TaIr (P4/mmm) | PET-OMat-S (machine-learned potential) | Voigt–Reuss–Hill shear modulus 99.73 GPa | Hill-averaged Young's modulus 265.4 GPa | VRH Poisson's ratio 0.330 | longitudinal sound speed in the polycrystalline material 4.529 km s⁻¹ | transverse sound velocity v<sub>t</sub> of the polycrystalline aggregate 2.279 km s⁻¹ | elastic Debye temperature θ<sub>D</sub> 301.1 K
tantalum platinum selenide TaPtSe<sub>4</sub> (#10) | revPBE | density of states N(E) averaged over approximately E<sub>F</sub> ± 0.2 eV 0.517 states/eV per atom
calcium zinc oxide CaZnO<sub>2</sub> (#156) | DFT (LDA) (remark: without LO-TO splitting) | highest phonon wavenumber at q = 0 (without LO–TO splitting) 542 cm^-1
magnesium zinc oxide MgZnO<sub>2</sub> (#166), -3% [0001] uniaxial strain, lateral dimensions fixed | DFT-PBEsol | ε<sub>s</sub> 14.2
sodium niobium oxide Na<sub>3</sub>NbO<sub>8</sub> (#121) | DFT-PBEsol (remark: doubtful) | orientationally averaged effective hole mass (harmonic average) 4.591 m₀
Co-Al-Cu compound Co<sub>5</sub>Al<sub>2</sub>Cu (#156) | PET-OMat-S (machine-learned potential) | Voigt–Reuss–Hill shear modulus 78.59 GPa | Hill-averaged Young's modulus 201.5 GPa | elastic stiffness coefficient c<sub>11</sub> 247.6 GPa | elastic stiffness coefficient c<sub>12</sub> 107.1 GPa | elastic stiffness coefficient c<sub>13</sub> 92.74 GPa | elastic stiffness coefficient c<sub>33</sub> 311.7 GPa
tungsten chromium oxide WCrO<sub>6</sub> (#129), lattice fixed to that of WMoO<sub>6</sub> | DFT-PBE (remark: doubtful) | nearest-neighbor distance averaged over all atoms 1.753 Å | mean distance between the chromium site and the 5 closest atoms 1.792 Å
hafnium titanium nitride HfTiN<sub>2</sub> (#123), (100) in-plane biaxial strain of -0.5% | WC | density of states N(E) averaged over approximately E<sub>F</sub> ± 0.2 eV 0.389 states/eV per atom | average Fermi velocity 7.722 10⁵ m/s
Pd4 S5 Se3 (#146) | DFT-r2SCAN | formation energy -0.27 eV atom⁻¹
manganese gallium germanide MnGaGe (#129), under biaxial strain of +1% in the (100) plane, other dimensions fixed | DFT-PBE (remark: doubtful) | spin polarization ratio near the Fermi energy 2.46 %
aluminum indium gallium nitride AlIn<sub>2</sub>Ga<sub>3</sub>N<sub>6</sub> (#8), +1.5% [100] uniaxial strain, lateral dimensions fixed | GLLB-SC | orientationally averaged effective hole mass (harmonic average) 0.417 m₀
SnGe (P63mc) | PBE+D3(BJ) | mean atomic volume 29.4 Å3/atom
strontium indium tantalum oxide Sr<sub>2</sub>InTaO<sub>6</sub> (#12), (100) in-plane biaxial strain of +3% | DFT (LDA) | calculated minimum direct energy gap 3.384 eV; vs experiment: unstrained Sr2InTaO6 (P21/c): band gap = 3.84 eV (powder, diffuse reflectance)
w-BN (#186), under biaxial strain of +1.6% in the (11-20) plane, other dimensions fixed | HSE06@PBE | calculated energy gap 6.56 eV; vs experiment: unstrained BN (phase not stated): band gap = 5.8 eV (298 K)
BCT-ZnO | PBE+D3(BJ) | mean atomic volume 12.6 Å3/atom; vs experiment: ZnO (P63mc): volume = 11.80 Å³/atom (diffraction)
silver sodium chloride AgNaCl<sub>2</sub> (#166) | HSE06@PBE | calculated minimum direct energy gap 4.165 eV
scandium yttrium nitride ScYN<sub>2</sub> (#123) | DFT-r2SCAN | elastic stiffness coefficient c<sub>13</sub> 94.93 GPa | elastic stiffness coefficient c<sub>33</sub> 371.9 GPa | elastic stiffness coefficient c<sub>44</sub> 147.8 GPa | VRH Poisson's ratio 0.195 | longitudinal sound speed in the polycrystalline material 8.580 km s⁻¹ | transverse sound velocity v<sub>t</sub> of the polycrystalline aggregate 5.283 km s⁻¹
La-Ir-Sn compound La<sub>2</sub>IrSn<sub>4</sub> (#38), (010) in-plane biaxial strain of +1% | SevenNet-0 (machine-learned potential) | total energy per atom referenced to zero strain 1.381 meV atom⁻¹ | average in-plane stress (tensile positive) 0.798 GPa
Ru-Fe-Pt compound RuFe<sub>2</sub>Pt (#123), (001) in-plane biaxial strain of +1% | DFT-PBEsol | density of states N(E) averaged over approximately E<sub>F</sub> ± 0.4 eV 0.993 states/eV per atom | largest on-site spin moment 2.558 Bohr magnetons | total energy per atom referenced to zero strain 1.390 meV atom⁻¹ | average in-plane stress (tensile positive) 1.984 GPa
nickel aluminum fluoride NiAl<sub>2</sub>F<sub>9</sub> (#63) | PBE+U | magnetic moment 0.00 Bohr magnetons per atom
Li3 O6 Sb1 V2 (#12) | DFT-PBE (remark: doubtful) | density of states N(E) averaged over approximately E<sub>F</sub> ± 0.4 eV 0.413 states/eV per atom | spin polarization ratio near the Fermi energy 100 %
hafnium zirconium titanium oxide HfZrTi<sub>2</sub>O<sub>8</sub> (#35) | DFT-PBEsol | wavenumber of the lowest-lying optical phonon at the Brillouin zone centre (negative if imaginary) 41.63 cm^-1
Li₂TiMoO₆ (R-3), on the lattice of Li2ZrMoO6 | DFT (LDA) | nearest-neighbor distance averaged over all atoms 1.958 Å | mean distance between the titanium site and the 6 closest atoms 1.982 Å
CrGaO3 (R32) | DFT-PBEsol (remark: doubtful) | orientationally averaged effective hole mass (harmonic average) 3.685 m₀